Simulation summary

Th3P4-type La3Te4 by vdW-DF3-opt2 => speed of sound for longitudinal waves 3.66 km s⁻¹, transverse speed of sound 1.98 km s⁻¹, Debye temperature θD 207 K [measured: Debye temperature 205 K (calorimetric, low-temperature heat capacity)]
almandine (Fe3Al2Si3O12) by vdW-DF2 => atomic volume 10.3 Å³ per atom [measured: volume 9.54 Å³/atom (100 K, diffraction)]